Computed values

Within DFT-r2SCAN, platinum titanium silicide (Pt<sub>6</sub>TiSi<sub>2</sub>) (P-6, #174) (at 9 GPa) is found to have a DOS within ~0.2 eV of E<sub>F</sub> of 0.202 states/eV per atom.
Within DFT-PBEsol, an atomically thin sheet of Bi<sub>2</sub>InSbTe<sub>6</sub> is found to have a m<sub>h</sub>* (harmonic average over directions) of 0.467 m_e.
hawleyite (cadmium(II) sulfide) was studied in PET-OMat-S (machine-learned potential), where its V/N equals 26 Å³ per atom. Experiment gives CdS (F-43m) a volume of 24.81 Å³/atom (diffraction).
Within GFN1-xTB (tight binding), SiGe (Ama2) (+3% shear strain between [001] and [010]) (remark: without LO-TO splitting) is found to have an ω<sub>max</sub>(Γ) of 429 cm⁻¹. When Si0.5Ge0.5 (diamond-type random alloy, Fd-3m) is measured, the highest zone-centre phonon is 490 cm⁻¹ (film, 300 K, Raman scattering).
Within rev-vdW-DF2, CuBiSCl<sub>2</sub> (Cmcm, #63) is found to have a V/N of 22 Å³ per atom. In the lab, CuBiSCl2 (Cmcm) shows a volume of 21.81 Å³/atom (diffraction).
Within DFT (LDA), the Ni-Ag compound NiAg<sub>2</sub> (I4/mmm, #139) is found to have a formation energy per atom of 0.2 eV/atom.
barium strontium lead oxide (BaSr<sub>2</sub>Pb<sub>3</sub>O<sub>9</sub>) (P4/mmm, #123) was studied in DFT-r2SCAN, where its formation energy per atom equals -1.9 eV/atom.
Within r²SCAN+rVV10, the Ag-Ni-Sn compound AgNiSn<sub>2</sub> (P-3m1, #164) is found to have a DOS within ~0.2 eV of E<sub>F</sub> of 0.413 states/eV per atom and a ⟨v<sub>F</sub>⟩ of 7.993 10⁵ m/s.